[r2SCAN] intermetallic Sc4Hf2TlIn [P4/mmm, no. 123], +0.75% biaxial strain in the (001) plane: lattice parameter along the a axis = 3.332 Å, lattice parameter c = 33.15 Å, density = 7.724 g/cm3, mean NN distance = 3.126 Å, smallest first-neighbour distance of hafnium = 3.158 Å, longest center-to-vertex distance in the Hf coordination polyhedron = 3.332 Å
[HSE06+D3] nitrogen (N) [P63/mmc, no. 194], +1% biaxial strain in the (0001) plane: lattice parameter along the a axis = 3.703 Å, density = 1.061 g/cm3, mean NN distance = 1.102 Å, smallest first-neighbour distance of nitrogen = 1.102 Å, longest center-to-vertex distance in the N coordination polyhedron = 1.102 Å [experiment: unstrained N2 (hcp, P63/mmc): a = 4.04, c = 6.6 Å (40 K); unstrained N2 (hexagonal, P63/mmc): density 0.987 g/cm³ (40 K, X-ray)]
[r2SCAN] Co2NiAl5 [I4mm]: lattice parameter along the a axis = 3.997 Å, lattice parameter c = 12.36 Å, density = 5.240 g/cm3, mean NN distance = 2.477 Å, smallest first-neighbour distance of cobalt = 2.441 Å, longest center-to-vertex distance in the Co coordination polyhedron = 3.124 Å
[HSE06] sodium lithium actinium phosphide NaLi2AcP2 [P-3m1, no. 164], +1.6% uniaxial strain along [0001]: lattice parameter along the a axis = 4.378 Å, lattice parameter c = 7.340 Å, density = 4.441 g/cm3, mean NN distance = 2.732 Å, smallest first-neighbour distance of phosphorus = 2.620 Å, longest center-to-vertex distance in the P coordination polyhedron = 3.161 Å
[r2SCAN] sodium neptunium oxide Na5NpO6 [C2/m, no. 12], +2.25% biaxial strain in the (100) plane: lattice parameter along the a axis = 5.743 Å, cell length b = 10.16 Å, lattice parameter c = 5.841 Å, density = 4.673 g/cm3, mean NN distance = 2.177 Å, smallest first-neighbour distance of oxygen = 1.998 Å [experiment: Na5NpO6 (C2/m): a = 5.829, b = 9.996, c = 5.758 Å (298 K, powder X-ray diffraction, on the paper's own axes)]
[PBEsol] CsGdSeS [P2/m]: lattice parameter along the a axis = 7.200 Å, cell length b = 4.158 Å, lattice parameter c = 8.448 Å, density = 5.496 g/cm3, mean NN distance = 2.975 Å, β angle of the conventional unit cell = 106.5 degrees
[PBEsol] Sc4SeTe2 [R-3m]: lattice parameter along the a axis = 3.822 Å, lattice parameter c = 39.01 Å, density = 5.187 g/cm3, mean NN distance = 2.810 Å, smallest first-neighbour distance of selenium = 2.679 Å, longest center-to-vertex distance in the Se coordination polyhedron = 2.679 Å
[r2SCAN] intermetallic HfRhPb [Pnma, no. 62]: lattice parameter along the a axis = 6.947 Å, cell length b = 4.267 Å, lattice parameter c = 8.180 Å, density = 13.38 g/cm3, mean NN distance = 2.749 Å, smallest first-neighbour distance of hafnium = 2.729 Å
[r2SCAN] beryllium cadmium telluride BeCd5Te6 [P3m1, no. 156], +1.2% biaxial strain in the (11-20) plane: lattice parameter along the a axis = 4.547 Å, lattice parameter c = 22.79 Å, density = 5.508 g/cm3, mean NN distance = 2.750 Å, smallest first-neighbour distance of cadmium = 2.822 Å, longest center-to-vertex distance in the Cd coordination polyhedron = 2.852 Å
[r²SCAN+D3(BJ)] C12H14Cl4N4O2Pt [P-1, no. 2], at 6 GPa: lattice parameter along the a axis = 6.606 Å, cell length b = 6.755 Å, lattice parameter c = 7.768 Å, density = 2.916 g/cm3, mean NN distance = 1.254 Å, smallest first-neighbour distance of nitrogen = 1.009 Å [experiment: C12H14Cl4N4O2Pt (P-1): a = 6.889, b = 7.707, c = 8.203 Å (single crystal, 173 K, single-crystal X-ray diffraction, on the paper's own axes)]
[r²SCAN+D3(BJ)] C6H8N2O3 [C2/c, no. 15]: lattice parameter along the a axis = 18.54 Å, cell length b = 3.629 Å, lattice parameter c = 20.12 Å, density = 1.557 g/cm3, mean NN distance = 1.097 Å, β angle of the conventional unit cell = 100.2 degrees [experiment: a = 18.747, b = 3.813, c = 20.481 Å (single crystal, 298 K, single-crystal X-ray diffraction, on the paper's own axes)]
[HSE06] As1 Ca4 Cl1 Se2 [I4/mmm, no. 139]: lattice parameter along the a axis = 5.898 Å, lattice parameter c = 12.07 Å, density = 3.389 g/cm3, mean NN distance = 2.910 Å
[PBEsol] intermetallic Ti3Ru2Fe [P4/mmm, no. 123], at 12 GPa: lattice parameter along the a axis = 2.960 Å, lattice parameter c = 8.861 Å, density = 8.589 g/cm3, mean NN distance = 2.552 Å
[r2SCAN] intermetallic BaAg2Pd [Cmcm, no. 63], -0.8% biaxial strain in the (100) plane: lattice parameter along the a axis = 4.552 Å, cell length b = 10.96 Å, lattice parameter c = 7.920 Å, density = 7.728 g/cm3, mean NN distance = 2.822 Å, smallest first-neighbour distance of palladium = 2.745 Å
[r2SCAN] barium vanadium oxide BaV3O8 [C2/m, no. 12]: lattice parameter along the a axis = 8.742 Å, cell length b = 5.521 Å, lattice parameter c = 7.538 Å, density = 3.824 g/cm3, mean NN distance = 1.808 Å, β angle of the conventional unit cell = 93.45 degrees
[r2SCAN] Cu2ZnGeS4 [Ama2], +1.5% biaxial strain in the (100) plane: lattice parameter along the a axis = 7.595 Å, cell length b = 7.588 Å, lattice parameter c = 10.62 Å, density = 4.268 g/cm3, mean NN distance = 2.266 Å, smallest first-neighbour distance of sulfur = 2.224 Å [experiment: unstrained Cu2ZnGeS4 (wurtz-stannite, Pmn21): density 4.346 g/cm³ (300 K, X-ray)]